DFT results

We ran r2SCAN on monoclinic Li5Ni2NbO8 (Pc, No. 7) (remark: the magnetic order is undecided) and found that its maximum local magnetic moment is 0.86 μ_B, its saturation magnetisation μ_0M_s is 0.00 T and its lowest energy among non-FM spin configurations, referenced to FM is -1 meV per magnetic atom. We ran r2SCAN on orthorhombic Sr4Mn2Ga2O11 (Cmmm, No. 65) and found that its maximum local magnetic moment is 2.42 μ_B, its saturation magnetisation μ_0M_s is 0.00 T and its lowest energy among non-FM spin configurations, referenced to FM is -52 meV per magnetic atom. Experimentally, Sr2MnGaO5.5 (alloy, P4/mmm) has an ordered moment of 2.1 μB (for Mn, neutron powder diffraction). We ran r2SCAN on trigonal CoAs2O6 (P-31m, No. 162) and found that its maximum local magnetic moment is 2.63 μ_B, its saturation magnetisation μ_0M_s is 0.00 T and its lowest energy among non-FM spin configurations, referenced to FM is -12 meV per magnetic atom. In the lab, it shows an ordered moment of 2.66 μB (for Co, low-temperature neutron powder diffraction). We ran r2SCAN on monoclinic Li2TiV2O5 (C2/m, No. 12) and found that its maximum local magnetic moment is 1.87 μ_B, its saturation magnetisation μ_0M_s is 0.00 T and its lowest energy among non-FM spin configurations, referenced to FM is -265 meV per magnetic atom. We ran r2SCAN on monoclinic BaRu2O5Cl2 (C2, No. 5) and found that its maximum local magnetic moment is 1.09 μ_B, its saturation magnetisation μ_0M_s is 0.00 T and its lowest energy among non-FM spin configurations, referenced to FM is -195 meV per magnetic atom. When tetragonal Li2Mn2OSe2 (I4/mmm, No. 139) is calculated with r2SCAN+rVV10, the maximum local magnetic moment is 3.91 μ_B, the saturation magnetisation μ_0M_s is 0.00 T and the lowest energy among non-FM spin configurations, referenced to FM is -158 meV per magnetic atom. We ran r2SCAN+U on Rb5Ni2Au3O10 (P1) (remark: the magnetic order is undecided) and found that its maximum local magnetic moment is 0.84 μ_B, its saturation magnetisation μ_0M_s is 0.05 T and its lowest energy among non-FM spin configurations, referenced to FM is 0.0 meV per magnetic atom. We ran r2SCAN on tetragonal Li2FeAuAs2 (P-4m2, No. 115) and found that its maximum local magnetic moment is 3.32 μ_B, its saturation magnetisation μ_0M_s is 0.00 T and its lowest energy among non-FM spin configurations, referenced to FM is -334 meV per magnetic atom. When monoclinic Ba7PdZn (C2/m, No. 12) is calculated with r2SCAN, the maximum local magnetic moment is 0.19 μ_B, the saturation magnetisation μ_0M_s is 0.04 T, the magnitude of the spin polarisation P at the Fermi energy is 4 % and the lowest energy among non-FM spin configurations, referenced to FM is 69 meV per magnetic atom. When Lu2Co9Pt7 (P4/mmm) is calculated with PBEsol (remark: the magnetic order is undecided), the maximum local magnetic moment is 1.89 μ_B, the saturation magnetisation μ_0M_s is 0.78 T, the magnitude of the spin polarisation P at the Fermi energy is 51 % and the lowest energy among non-FM spin configurations, referenced to FM is 0.0 meV per magnetic atom. We ran r2SCAN on tetragonal Gd2MnFeC4 (P-4m2, No. 115) and found that its maximum local magnetic moment is 6.96 μ_B, its saturation magnetisation μ_0M_s is 0.00 T, its magnitude of the spin polarisation P at the Fermi energy is 0.0 % and its lowest energy among non-FM spin configurations, referenced to FM is -62 meV per magnetic atom. When MnBr3 (P-1) is calculated with r2SCAN+rVV10, the maximum local magnetic moment is 3.73 μ_B, the saturation magnetisation μ_0M_s is 0.00 T and the lowest energy among non-FM spin configurations, referenced to FM is -25 meV per magnetic atom. When orthorhombic manganese(II) oxide (Pbca, No. 61) is calculated with HSE06, the maximum local magnetic moment is 4.00 μ_B, the saturation magnetisation μ_0M_s is 0.00 T and the lowest energy among non-FM spin configurations, referenced to FM is -158 meV per magnetic atom. Experiment gives MnO (Fm-3m) an ordered moment of 4.892 μB (for Mn, bulk). When cubic Cs2TlFeF6 (Fm-3m, No. 225) is calculated with PBE, the maximum local magnetic moment is 3.91 μ_B, the saturation magnetisation μ_0M_s is 0.00 T and the lowest energy among non-FM spin configurations, referenced to FM is -6 meV per magnetic atom. When monoclinic LiRuF4 (P2_1/c, No. 14) is calculated with r2SCAN (remark: the magnetic order is undecided), the maximum local magnetic moment is 0.63 μ_B, the saturation magnetisation μ_0M_s is 0.17 T and the lowest energy among non-FM spin configurations, referenced to FM is 0.0 meV per magnetic atom. When monoclinic Li2MnCrO4 (C2/c, No. 15) is calculated with PBE+U, the maximum local magnetic moment is 3.36 μ_B, the saturation magnetisation μ_0M_s is 0.00 T and the lowest energy among non-FM spin configurations, referenced to FM is -41 meV per magnetic atom.